Calculated properties

Within r²SCAN, Sn substituting for Al (site 2 of 6) in Al2PAs in Cm (1 in 18) is found to have a length of lattice vector a of 13.10 Å, a b of 3.953 Å, a cell length c of 11.19 Å, an average bond length at the dopant site (4 nearest neighbors) of 2.571 Å and a relative change in mean atomic volume of 0.978 %.
Within GGA-PBE, Mo1 N1 Ti1 in No. 119 is found to have a length of lattice vector a of 4.246 Å, a cell length c of 8.028 Å, a crystallographic density Dx of 7.241 g/cc, a mean distance to the closest neighbouring atom of 2.083 Å and a shortest interatomic distance d_min of 2.079 Å.
Within GGA-PBEsol, ordered Ca₀.₅Sr₀.₅F₂ in No. 166 is found to have a length of lattice vector a of 3.967 Å, a cell length c of 19.35 Å, a crystallographic density Dx of 3.849 g/cc, a mean distance to the closest neighbouring atom of 2.378 Å and a shortest interatomic distance d_min of 2.335 Å.
P2 Sr1 Zn2 in No. 164 was studied in GGA-PBEsol, where its length of lattice vector a equals 4.048 Å and its cell length c equals 7.022 Å. As measured, it has a = 4.1 Å (powder, Guinier X-ray diffraction).
A substitutional tellurium impurity at the bromine site in matlockite-type SrFBr in No. 129 (1 in 8) was studied in r²SCAN, where its length of lattice vector a equals 4.209 Å, its cell length c equals 7.724 Å, its average bond length at the dopant site (9 nearest neighbors) equals 3.525 Å and its relative change in mean atomic volume equals 3.823 %.
Within GGA-PBEsol, Al4 Co1 Pt1 Ru2 in No. 123 is found to have a length of lattice vector a of 2.979 Å, a cell length c of 11.69 Å, a crystallographic density Dx of 9.030 g/cc, a mean distance to the closest neighbouring atom of 2.537 Å and a shortest interatomic distance d_min of 2.520 Å.
A substitutional lanthanum dopant in bcc elemental lithium (1 in 54) was studied in GGA-PBE, where its length of lattice vector a equals 3.453 Å, its average bond length at the dopant site (8 nearest neighbors) equals 3.263 Å and its relative change in mean atomic volume equals 1.873 %.
Within r²SCAN, a substitutional indium impurity at the mercury site in defect chalcopyrite mercury gallium sulfide (1 in 5) is found to have a length of lattice vector a of 5.655 Å, a cell length c of 10.16 Å, an average bond length at the dopant site (4 nearest neighbors) of 2.557 Å and a relative change in mean atomic volume of 1.493 %.
Within GGA-PBEsol, rock-salt zirconium(IV) carbide in No. 225 is found to have a length of lattice vector a of 4.669 Å, a crystallographic density Dx of 6.737 g/cc, a mean distance to the closest neighbouring atom of 2.334 Å and a shortest interatomic distance d_min of 2.334 Å. As measured, it has a = 4.698 Å (cubic) and a density of 6.73 g/cm³ (cubic, 293 K).
Within r²SCAN, ZrTi3Si8 in Amm2 is found to have a length of lattice vector a of 7.172 Å, a b of 3.572 Å and a cell length c of 13.92 Å.
Within GGA-PBEsol, hcp aluminium in No. 194 is found to have a length of lattice vector a of 2.843 Å, a cell length c of 4.676 Å, a crystallographic density Dx of 2.737 g/cc, a mean distance to the closest neighbouring atom of 2.843 Å and a shortest interatomic distance d_min of 2.843 Å. Experimentally, Al (Fm-3m) has a density of 2.7 g/cm³ (cast).
Within GGA-PBEsol, a substitutional zinc impurity at the indium site (site 3 of 4) in ordered In₀.₆₂₅Sc₀.₃₇₅N in No. 35 (20% Zn) is found to have a length of lattice vector a of 6.871 Å, a b of 6.891 Å, a cell length c of 9.831 Å, an average bond length at the dopant site (4 nearest neighbors) of 2.037 Å and a relative change in mean atomic volume of -3.026 %.